First-principles data

PET-MAD-S 1.6 (machine-learned potential) gives HfTi3Si4 (Pmmm, no. 47) an E_f of -0.5 eV/atom.
DFT-r2SCAN predicts that In4Ga3P6As (Cm) (+2.25% shear strain between [010] and [100]) has an E_strained − E_unstrained of 1.931 meV atom⁻¹ and a τ_shear of 1.162 GPa.
DFT-PBE predicts that Os2AgZn4Ga (R-3m, no. 166) has an average volume per atom of 15 Å^3/atom.
DFT-PBEsol predicts that KNaBiNbO6 (Pmmm) (remark: without LO-TO splitting) has a maximum zone-center phonon frequency (no LO-TO splitting) of 746 cm-1.
DFT-PBE predicts that Co2PdNi4 (R-3m) (+2.4% biaxial strain in the (0001) plane) has an a of 2.615 Å, a cell length c of 42.70 Å, a ρ_calc of 9.039 g cm⁻³, a mean NN distance of 2.489 Å, a minimum first-shell distance around Co of 2.460 Å and a distance from Co to its farthest first-shell neighbor of 2.665 Å.
revTPSS predicts that LaZn3Si2 (P6/mmm, no. 191) has an electronic density of states near the Fermi level (within about 0.2 eV) of 0.434 states/eV per atom.
DFT-PBEsol gives Co2Pd2Mn (R3m, no. 160) a near-E_F spin polarization of -30.24 % and a maximum site-projected spin moment of 3.317 μ_B.
PBE+U gives LiMg6MnO8 (P4/mmm, no. 123) an a of 4.240 Å and a cell length c of 8.496 Å.
DFT-r2SCAN gives SnGeCO (P3m1) an a of 3.684 Å, a cell length c of 5.246 Å, a ρ_calc of 5.908 g cm⁻³ and a mean NN distance of 2.100 Å.
When CaMnO3 (Pnma) is measured, a = 5.282, b = 7.457, c = 5.267 Å (orthorhombic perovskite, powder, Pnma setting, X-ray diffraction refinement, on the paper's own axes). DFT-r2SCAN predicts that CaMnO3 (Pnma) (remark: not the ground state) has an a of 5.292 Å, a lattice constant b of 7.446 Å, a cell length c of 5.256 Å, a ρ_calc of 4.586 g cm⁻³ and a mean NN distance of 1.985 Å.
DFT (LDA) gives AlB2N3 (Cm, no. 8) ((001) plane strained biaxially by +1.2%) a computed VBM–CBM gap of 2.9 eV.
DFT (LDA) predicts that In4GaSbAs4 (I4mm) (remark: doubtful: it relaxed to a cell whose proportions differ from the given one's by over 8%) has an electronic density of states near the Fermi level (within about 0.2 eV) of 0.551 states/eV per atom.